[DFT-PBEsol] molybdenum digermanide (space group Pnma, #62) (remark: doubtful: it includes the strain energy of another functional's geometry): formation energy from the elements = -0.24 eV/atom
[DFT-PBEsol] rock-salt NaF (space group Fm-3m), O substituting for F, 1 in 16: substitution energy E_sub = 4.59 eV
[MACE-MPA-0 (machine-learned potential)] face-centered cubic elemental lithium: V/N = 20.0 A^3/atom; vs lab value: volume = 21.35 Å³/atom (diffraction)
[DFT (LDA)] In3GaTe4(100) (space group I-42m, #121), 16.4 Å slab: WF = 4.73 eV
[HSE06@PBE] AlGa2Nb3N8 (space group Pm, #6): calculated bandgap energy = 1.98 eV
[Buckingham (force field)] rutile (titanium(IV) oxide), (110) face, 16.2 Å slab: surface energy σ = 1.79 J/m2; vs lab value: TiO2 (rutile, P42/mnm): mean surface energy = 2.2 J/m² (surface enthalpy)
[r²SCANh] HfSn3O8 (space group C222, #21), neutral interstitial Hf, calculated in a cell of 36 atoms: calculated largest Eg near the Fermi energy = 1.587 eV, calculated highest occupied to lowest unoccupied eigenvalue gap = 1.454 eV
[AM05] TiNbCo4 (space group F-43m), Ru substituting for Co, 1 in 16 (remark: doubtful): cell spin magnetic moment = 5.285 μ_B
[DFT-PBE] β-trisilicon tetranitride(0001) (space group P63/m, #176), 4.4 Å slab: EA = 4.52 eV; vs lab value: Si3N4 (amorphous): electron affinity = 2.1 eV
[DFT-PBE] Cu3Pt (space group Pm-3m): formation energy from the elements = -0.13 eV/atom; vs lab value: formation enthalpy = -43.2 kJ/mol
[DFT (LDA)] germanium disulphide (space group P42/nmc, #137), sheet, 4L: cleavage energy = 0.27 J/m2
[DFT (LDA)] rock-salt RbCl (space group Fm-3m), (001) surface, 9.8 Å film: EA = 1.65 eV; vs lab value: RbCl (Fm-3m): electron affinity = 0.5 eV (film, photoelectric yield with synchrotron radiation)
[LAK] HfTi3O8 (space group Cm), Nb substituting for Ti (site 1 of 3), 16.7% Nb (remark: doubtful: the moment doesn't fit the electron count, so bands are partly filled on this k-mesh): calculated largest Eg near the Fermi energy = 2.851 eV, calculated highest occupied to lowest unoccupied eigenvalue gap = 0.000 eV
[DFT (LDA)] Sn3SeTe2 (space group P-3m1, #164) (remark: doubtful: it includes the strain energy of another functional's geometry): formation energy from the elements = -0.34 eV/atom
[vdW-DF-cx] L12 Ni3Fe(111), 8.2 Å slab: magnetic moment per atom = 1.21 μB/atom
[revPBE] Mg2PdZn(110) (space group P4/mmm, #123), 9.1 Å slab: WF = 3.41 eV
[PBE+D3(BJ)] InGaSb2(11-20) (space group P3m1, #156), 6.7 Å slab: calculated smallest valence-to-conduction band gap at the same k-point = 1.016 eV; vs lab value: bulk Ga0.5In0.5Sb (alloy, F-43m): band gap = 0.43 eV
[MACE-MPA-0 (machine-learned potential)] Zn6Se3TeS2 (space group P2, #3): formation energy from the elements = -0.50 eV/atom
[DFT-r2SCAN] HfGeSi2O8 (space group P21): formation energy from the elements = -2.78 eV/atom
[DFT-r2SCAN] zinc-blende SiGe, neutral Si antisite on the Ge site, Ge-rich environment, 54 atoms per supercell: formation energy E_f = -0.09 eV
[DFT-PBEsol] LaGa2, (11-20) film, about 8 Å thick, with Cu for the outermost Ga (remark: doubtful): average DOS within approximately ±0.2 eV of the Fermi level = 0.796 states/eV per atom
[DFT (LDA)] InGaSeTe (space group P3m1, #156), Te-site Sb (next to 3 Ga), 1/8 substitution (remark: doubtful: it includes the strain energy of another functional's geometry): substitution energy E_sub = 1.00 eV
[DFT-PBEsol] LiNi2Tl (space group P63/mmc, #194), Li-site Cd, 1/6 substitution: length of lattice vector a = 4.220 angstrom, c lattice constant = 7.513 angstrom, average of the 6 shortest interatomic distances from the doping site = 2.551 angstrom, relative change in mean atomic volume = 2.330 %
[DFT-r2SCAN] V2Fe2BiSb (space group P-4m2, #115): arithmetic mean of the Voigt and Reuss shear moduli = 49.65 GPa, polycrystalline Young's modulus (Hill) = 135.3 GPa, E_mix (ref. VFeSb and VFeBi, both F-43m) = 4.761 meV/atom, ν (Hill average) = 0.362, polycrystalline longitudinal elastic wave velocity vl = 5.009 km/s, transverse elastic wave velocity in the polycrystal = 2.327 km/s